Simulation summary

AgAuS (space group P2_1/m, no. 11), -2% (100) biaxial strain by r2SCAN+D3(BJ) -> volume 21.6 Å³ per atom
Ba3PtO4 (space group I4/mmm, no. 139) by MACE-MPA-0 (machine-learned potential) -> C11 169.0 GPa, C12 92.79 GPa, C13 24.68 GPa, C33 91.20 GPa, C44 0.14 GPa
W2AuPd3 (space group Pmm2, no. 25), uniaxial strain ε = +2.4% along [001] by r²SCAN (remark: without LO-TO splitting) -> highest Γ-point phonon frequency 210 cm⁻¹
A15 V3Pd (space group Pm-3n) by rev-vdW-DF2 -> DOS within ~0.2 eV of EF 1.640 states/eV per atom
Sc2CuIn (space group P4/mmm, no. 123), in the Sc2AuIn lattice by HSE -> calculated band-gap energy 0.00 eV
ordered In0.25Ga0.5Al0.25P (space group P-42m, no. 111) by GGA-PBEsol -> volume 21.4 Å³ per atom
TaWS3Te (space group P3m1) by HSE06+D3(BJ) -> calculated band-gap energy 0.00 eV
RhPdZnGe (space group P4mm, no. 99) by GGA-PBEsol -> volume 13.9 Å³ per atom
AuGaTe2 (space group I-42d) by HSE -> calculated band-gap energy 0.27 eV
K2PBr5 (space group I4mm, no. 107) by HSE -> calculated band-gap energy 3.13 eV
TiNbCuAl5 (space group P4/mmm, no. 123) by r²SCAN -> cell parameter a 3.800 angstrom, unit-cell parameter c 8.562 angstrom, mass per unit volume 4.556 g/cm3, average nearest-neighbor distance 2.687 angstrom
CaTl2I4 (space group C2/m, no. 12), pressure: 1 GPa by r²SCAN -> static εr 12.1
LuAl (space group Pm-3m, no. 221), under uniaxial strain of +1.6% in the [001] direction, other dimensions fixed by SevenNet-l3i5 (machine-learned potential) -> softest optical mode frequency at q = 0 (negative if unstable) 230.0 cm⁻¹
Al3N2P (space group P3m1, no. 156), under +4.5% shear between [0001] and [11-20] by HSE -> calculated band-gap energy 0.00 eV
ScNbMoGa (space group P4mm), +1% biaxial strain in the (110) plane by r²SCAN -> softest optical mode frequency at q = 0 (negative if unstable) 106.0 cm⁻¹
Ba2BiTaO6 (space group R-3, no. 148), pressure: 10 GPa by r²SCAN -> relative change in volume ΔV/V0 -6.211 %
Bi2OS2 (space group P4/nmm, no. 129), under +6.75% shear between [001] and [100] by PET-OMat-S+D3(BJ) (machine-learned potential) (remark: without LO-TO splitting) -> highest Γ-point phonon frequency 471 cm⁻¹
ScAl5N6 (space group P-4m2, no. 115), -0.8% (110) biaxial strain by r²SCAN -> strain perpendicular to the (110) plane 0.889 %
Nb3Rh (space group Pm-3n) by r²SCAN -> Poisson's ratio from the Hill-averaged bulk and shear moduli 0.308, polycrystalline longitudinal elastic wave velocity vl 6.053 km/s, aggregate shear-wave velocity VS 3.187 km/s, Debye temperature from elastic constants 412.3 K
K6OSI2 (space group Fm-3m) by GGA-PBEsol (remark: without LO-TO splitting) -> highest Γ-point phonon frequency 266 cm⁻¹
kesterite copper zinc tin selenide (space group I-4, no. 82), under +4.5% shear between [110] and [001] by r2SCAN+D3(BJ) -> ΔE vs. the undeformed cell 5.424 meV/atom, shearing stress 1.696 GPa
ordered LaSn0.25Ge0.75 (space group Cm, no. 8), under biaxial strain of -3% in the (010) plane, other dimensions fixed by r²SCAN (remark: without LO-TO splitting) -> highest Γ-point phonon frequency 184 cm⁻¹
CaAu2In (space group P4/mmm, no. 123) by DFT-LDA -> volume 20.1 Å³ per atom
RuTeSe (space group Pmn2_1, no. 31) by GGA-PBEsol (remark: doubtful) -> static εr 27.0
cadmium thioindate (space group P-42m, no. 111) by HSE -> calculated band-gap energy 2.46 eV; vs expt.: CdIn2S4 (Fd-3m): band gap = 2.35 eV (single crystal, room-temperature optical absorption)
TiIrZnAl (space group F-43m, no. 216) by GGA-PBEsol (remark: without LO-TO splitting) -> highest Γ-point phonon frequency 296 cm⁻¹
ZnIn2SiO6 (space group R3, no. 146) by GGA-PBEsol (remark: without LO-TO splitting) -> highest Γ-point phonon frequency 687 cm⁻¹
VPt (space group P4/mmm), -2% biaxial strain in the (001) plane by r2SCAN-L -> DOS within ~0.2 eV of EF 0.688 states/eV per atom, average Fermi velocity 4.710 10⁵ m/s, ΔE vs. the undeformed cell 18.74 meV/atom, average in-plane stress (tensile positive) -10.84 GPa
Ga4PBiSb2 (space group Pmm2, no. 25) by DFT-LDA (remark: without LO-TO splitting) -> highest Γ-point phonon frequency 337 cm⁻¹
PtAl (space group P4/nmm, no. 129) by r2SCAN+SOC -> DOS within ~0.4 eV of EF 0.273 states/eV per atom
Ba2RhPd (space group R3m, no. 160), uniaxial strain ε = +2.25% along [1-100] by SCAN+rVV10 -> DOS within ~0.2 eV of EF 0.541 states/eV per atom, average Fermi velocity 3.096 10⁵ m/s, ΔE vs. the undeformed cell 2.207 meV/atom, tension-positive uniaxial stress 1.066 GPa
wolframite-type magnesium wolframate by GGA-PBEsol -> volume 10.9 Å³ per atom; vs expt.: volume = 10.98 Å³/atom (diffraction)